Calculated properties

Task: estimate the GW (G₀W₀@PBE) result for yttrium orthoniobate (YNbO4) (No. 115).
Answer: calculated band gap 2.88 eV
In the lab, YNbO4 (monoclinic fergusonite, C2/c) shows a band gap of 4.55 eV (powder, UV-vis diffuse reflectance).

Q: What does DFT (PBEsol) give for PdPtS2 (No. 164)?
A: The density is 9.459 g/cm³, the mean distance to the nearest neighbour is 2.492 Å, the lattice constant a is 3.618 Å, the lattice constant c is 5.663 Å and the mean distance from the S site to its 6 nearest neighbours is 2.525 Å.

Task: estimate the SevenNet-0 (machine-learned potential) result for Mn2AuZn (No. 123) (remark: not the ground state).
Answer: volume 15.8 Å³ per atom

Q: What does DFT (PBEsol) give for a 2D sheet of MgZnCl4?
A: The electron affinity is 3.23 eV.